LiFeO2 (P63mc) by HSE -> volume 10 Å^3/atom
tetragonal ThMgAl$_{48}$Si$_{10}$ (P4/m, #83) by r²SCAN -> net magnetization 0.0 μB per atom
trigonal MnFe$_3$O$_2$N$_3$ (P3m1, #156) by r²SCAN -> maximum magnetic moment on an individual atom 3.40 Bohr magnetons, net magnetization 0.00 T, energy of the lowest non-ferromagnetic order relative to the ferromagnetic state -272 meV per magnetic atom
tetragonal Tl$_2$ZnSnS$_4$ (I$\bar{4}$2m, #121) by r²SCAN -> ΔE$_f$ -0.6 eV atom⁻¹
Ba3BeO3(O2) (P21) by GGA-PBEsol -> volume 18 Å^3/atom
Gd12Ga4O23 (Pm), neutral Ga vacancy, Ga-rich by r²SCAN -> energy of formation 1.6 eV
orthorhombic Ag$_2$CdO(CO$_3$) (Pmma, #51), (110)-oriented surface by r2SCAN+rVV10 -> specific surface energy 0.7 J/m^2
trigonal Pm$_8$Al$_3$N$_6$ (P$\bar{3}$m1, #164), neutral Al vacancy, under aluminum-rich conditions by r²SCAN -> energy of formation 1.0 eV
orthorhombic Mg$_2$ZnTe$_3$ (Imm2, #44) by HSE06 with spin-orbit coupling where it matters, averaged at 300 K, over all directions -> avg. m$_h$* at the HSE06 level 0.72 mₑ
monoclinic GdAgGe$_{28}$Te$_6$Se$_{24}$ (Pm, #6) by r²SCAN (remark: the magnetic order is undecided) -> maximum magnetic moment on an individual atom 6.99 Bohr magnetons, net magnetization 0.05 T, energy of the lowest non-ferromagnetic order relative to the ferromagnetic state 0.0 meV per magnetic atom
KTlGa2S4 (C2/c) by HSE -> calculated smallest valence-to-conduction band separation at the same k-point 3.45 eV, bandgap calculated with spin–orbit coupling (SOC) 3.25 eV
rhombohedral NaScTe$_2$ (R$\bar{3}$m, #166) by HSE -> calculated bandgap energy 1.4 eV [experimental value: band gap = 1.2 eV (powder, optical absorption)]
rhombohedral lanthanum oxide fluoride (R$\bar{3}$m, #166), O vacancy by the study of a defect in DD-RSH-CAM (with r2SCAN's lattice and size correction) -> anion-vacancy donor transition level below E$_C$ calculated with DD-RSH-CAM 1.77 eV, depth of the deepest CTL from the closest band edge (DD-RSH-CAM functional) 2.64 eV
rhombohedral Mn$_5$Al$_8$, (10$\bar{1}$1)-oriented surface by BEEF-vdW, on RPBE's structures -> ΔE$_{ads}$ of H* (DFT, BEEF-vdW) -0.19 eV, ΔE$_{ads}$ of S* (DFT, BEEF-vdW) -2.55 eV, E$_{ads}$(H) − E$_{ads}$(S) (BEEF-vdW) 2.36 eV
GaPO4 (Pna21) by HSE -> HSE06 minimum same-k energy spacing from the lowest conduction band to the next near the conduction band minimum (up to 5 eV) 1.34 eV
orthorhombic CoSc$_2$HfO$_6$ (Ibca, #73), neutral O vacancy, under oxygen-rich conditions by r2SCAN+U+rVV10 -> energy of formation 6.6 eV
cubic NbPtIn (F$\bar{4}$3m, #216) by HSE -> calculated bandgap energy 1.0 eV
triclinic As$_9$S$_7$ (P1, #1) by r2SCAN+rVV10 -> compression modulus 12 GPa
GaP2O2N3 (Pbam), (010) surface by r²SCAN -> IP 7.4 eV
LaAl3SiC4 (I4/m), neutral Al vacancy, Al-rich by r²SCAN -> energy of formation 4.2 eV
trigonal Sc$_{18}$Hf$_4$Zn$_{41}$ (P3, #143), neutral Hf vacancy by r²SCAN -> ΔM$_{tot}$ per vacancy 0.00 Bohr magnetons
monoclinic BaGeSiO$_5$ (P2$_1$/m, #11), carriers: electrons by HSE -> HSE06 electron effective mass along the lightest direction 0.49 mₑ, HSE06 conduction-band effective mass in the heavy-mass direction 0.59 mₑ, assured electron density-of-states effective mass (HSE06) 0.51 mₑ, electron complexity factor (HSE06) 1, assured Fermi surface complexity factor for electrons from HSE06 1, smallest HSE06 direct gap between the first and second conduction bands near the band edge 0.71 eV
orthorhombic RbSr$_3$Cu$_{11}$AuO$_{16}$ (Imm2, #44) by r2SCANh -> ΔE$_f$ -1.2 eV atom⁻¹
cubic lutetium stannate (Fd$\bar{3}$m, #227), ion: Cu, by: interstitial, directions: 1 by a search for hops corrected in HSE06 (with a learned potential, which alone relaxed some or all structures) -> HSE06 diffusion barrier for interstitial copper along the most favourable path 1.71 eV